DFT results

orthorhombic VRh [Cmmm, #65]
functional: r²SCAN
cell volume per atom: 13.4 Å^3/atom
expt.: VRh (P4/mmm): volume 13.58 Å³/atom (diffraction)

monoclinic ordered CuBS1.5Se0.5 [C2, #5], arsenic at the sulfur position (AsS) (site 2 of 2), 1 in 12
functional: r2SCAN+rVV10
calculated max. energy gap near EF: 1.385 eV
calculated gap between the highest occupied and lowest unoccupied levels: 0.083 eV

Pt [I4/mmm]
functional: r²SCAN
electronic density of states near the Fermi level (within about 0.4 eV): 1.453 states/eV per atom

monoclinic Ag5Cu6Al [Cm, #8], neutral hydrogen in an interstitial position (H_i), 36-atom cell, from the pure elements
functional: GGA-PBEsol
formation energy E_f: 0.25 eV

hexagonal VCoSi(11-20) surface [P63mc, #186], 7.7 Å film
functional: rVV10
remark: doubtful: it includes the strain energy of another functional's geometry
surface energy per unit area: 2.67 J/m2

RhAuSn2 [P-3m1]
functional: HSEsol
electronic density of states near the Fermi level (within about 0.4 eV): 0.381 states/eV per atom

orthorhombic LaAuZn2(001) surface [Cmcm, #63], 10.1 Å film
functional: GGA-PBEsol
calculated bandgap: 0.00 eV

monoclinic FePt2Ni6(100) surface [C2/m, #12], 7.7 Å film
functional: HSE06
net magnetic moment μ: 1.04 Bohr magnetons per atom